DFT results

## LuAuSe2 in R-3m
r2SCAN+rVV10 results
heat of formation: -1.21 eV/atom

## AgBiP2S6 in P-31c
r2SCAN+rVV10 results
volume: 23.0 Å³/atom
expt.: AgBiP2S6 (P-1): volume = 21.67 Å³/atom (293 K, diffraction)

## BaMnH3 in Pm-3m
r2SCAN results
remark: the magnetic order is undecided
maximum magnetic moment on an individual atom: 3.46 Bohr magnetons
magnetization: 0.73 T
modulus of the electron spin polarization P(EF): 95 %
E(lowest non-FM order) − E(FM): 1 meV per magnetic atom

## CuRuF8 in P-1
r2SCAN results
net magnetic moment μ: 0.00 Bohr magnetons per atom

## FeCrBr6 in Fdd2
r2SCAN+rVV10 results
volume: 26.8 Å³/atom

## BaCaSbAs in P212121
r2SCAN results
volume: 34.7 Å³/atom

## Nb3B2C in Cmmm
r2SCAN results
density: 7.47 g/cm3
cohesive energy (E_coh): 7.26 eV/atom
density of states at the Fermi level: 0.492 per eV per atom

## CrSbSe3 in Pnma
r2SCAN+rVV10 results
net magnetic moment μ: 0.60 Bohr magnetons per atom
expt.: saturation moment per atom = 0.6 μB (polycrystal, saturation magnetisation by VSM at 1.8 K)